Calculated properties

compound	space group	system	theory	result	observed
orthorhombic stannous sulfide	Pnma, No. 62	uniaxially strained by +1% along [001]	HSE06 hybrid DFT	computed smallest direct gap 1.429 eV	unstrained SnS (alpha-SnS, orthorhombic Pnma): smallest direct gap 1.3 eV (single crystal, 300 K, spectroscopic ellipsometry)
Pd₂Ni₅	R-3m, No. 166	↑↓↑↓ spin stacking of (11-20) planes	DFT (PBEsol)	density 10.24 g/cm³; mean distance to the nearest neighbour 2.459 Å	-